Calculated properties

copper(I) telluride (P6/mmm, hexagonal); r²SCAN; volume 23.2 Å³ per atom
LiSrSCl (P4/mmm, tetragonal); r²SCAN; volume 24.5 Å³ per atom
BaGe2P2 (P4_2mc, tetragonal); r²SCAN; volume 25.1 Å³ per atom [expt.: volume 24.66 Å³/atom (diffraction)]
Li2CaAu4 (I4/mmm, tetragonal); GGA-PBE; volume 19.1 Å³ per atom
LiMgZnGa (F-43m); GGA-PBE; volume 16.6 Å³ per atom
Lu3Mg2Ge3 (P6_3/mcm, hexagonal); r²SCAN; volume 21.5 Å³ per atom
Zr3Zn (Pm-3m, cubic); r²SCAN; volume 20.4 Å³ per atom
tin monoxide (Pbca, orthorhombic); HSE; volume 21.2 Å³ per atom [expt.: SnO (P4/nmm): volume 17.48 Å³/atom (diffraction)]
BaCuP (P-6m2, hexagonal); r²SCAN+rVV10; volume 22.9 Å³ per atom
Ba3Ti3O6(BO3)2 (Pmn2_1, orthorhombic), no spin; r²SCAN; volume 12.9 Å³ per atom [expt.: Ba3Ti3O6(BO3)2 (P-62m): volume 13.03 Å³/atom (diffraction)]
CaAuZn2P2 (P6_3/mmc, hexagonal); r²SCAN+rVV10; volume 19.0 Å³ per atom
K3NaH4 (Pm-3m, cubic); rev-vdW-DF2; volume 20.4 Å³ per atom
ScRhGe (Pnma, orthorhombic); r²SCAN+rVV10; volume 16.5 Å³ per atom
NbVO5 (Pna2_1, orthorhombic); r²SCAN; volume 16.4 Å³ per atom
Cd2PtTe2Br4 (R-3m, rhombohedral); vdW-DF3-opt2; volume 28.4 Å³ per atom
ThZrB4 (P6/mmm, hexagonal); GGA-PBEsol; volume 11.6 Å³ per atom